Calculations on Mo2Au2CO2 (R-3m) with DFT-r2SCAN yield a density of 11.27 g/cm3, an energy relative to competing phases of 86 meV/atom, an atomisation energy per atom of 5.35 eV/atom and a density of states at the Fermi level of 0.13 per eV per atom.
Calculations on potassium octafluorotantalate(V) (K3TaF8) (P63mc, #186) with DFT-HSE06 yield a theoretical direct band gap of 5.80 eV.
Calculations on a (1 0 1)-oriented surface of barium magnesium silicide (Ba3Mg4Si4) (Immm, #71) with DFT-r2SCAN yield an E_vac − E_F of 2.16 eV.
With DFT-r2SCAN, we obtain for niobium oxide (Nb4O5) (P42/nmc, #137) a density of 7.02 g/cm3, an energy relative to competing phases of 14 meV/atom and an atomisation energy per atom of 6.85 eV/atom.
With DFT-r2SCAN, we obtain for nickel diphosphide (NiP2) (Pnnm, #58) a net magnetic moment μ of 0.00 μB/atom.
Calculations on the Mo-Os-Be compound MoOsBe (Ima2, #46) with DFT-r2SCAN yield a net magnetic moment μ of 0.00 μB/atom.
With DFT-r2SCAN, we obtain for La6Nd4Ir23 (C2/m) (remark: 4f levels left out) a theoretical band-gap energy of 0.00 eV.
With r2SCAN+rVV10, we obtain for tetragonal scheelite BiVO4 (I41/a) a theoretical band-gap energy of 2.37 eV.
With the study of adsorption in BEEF-vdW (on RPBE's structures), we obtain for a (0 1 0)-oriented surface of hafnium sulfide (Hf3S) (Cmcm, #63) a standard deviation of the hydrogen adsorption energy over the BEEF-vdW ensemble of 0.08 eV.
Calculations on the (010) surface of TiTaFeCoAs2 (Pmm2) (no spin) with DFT-r2SCAN yield an E_vac − E_F of 4.06 eV.
Calculations on the (010) surface of BaCu2TiS4 (P21/c) with r2SCAN+rVV10 yield an E_vac − E_CBM (semilocal DFT) of 2.79 eV and an ionisation potential from a semi-local functional of 4.43 eV.
Calculations on potassium copper indium sulfide (KCuIn2S4) (I-42m, #121) with r2SCAN+rVV10 yield an E_f of -0.75 eV/atom.
Calculations on a (0 1 2)-oriented surface of Ta-Nb-Ni compound Ta3NbNi2 (Cmmm, #65) (spin-restricted) with DFT-r2SCAN yield an E_vac − E_F of 4.14 eV.
As measured, Ba2YCu4O8 (Cmmm) has a bulk modulus of 108.4 GPa (powder, synchrotron X-ray diffraction in helium at room temperature). Calculations on Ba2YCu4O8 (Cmmm) with DFT-r2SCAN yield a bulk modulus B of 118 GPa.
Calculations on potassium zinc zirconium sulfide (K2ZnZrS4) (Cm, #8) with DFT-r2SCAN yield a density of 3.21 g/cm3, an energy relative to competing phases of 24 meV/atom and an atomisation energy per atom of 4.10 eV/atom.
With DFT-r2SCAN, we obtain for Ti2GaC MAX phase (P63/mmc, #194) a volume per atom of 13.6 Å³ per atom.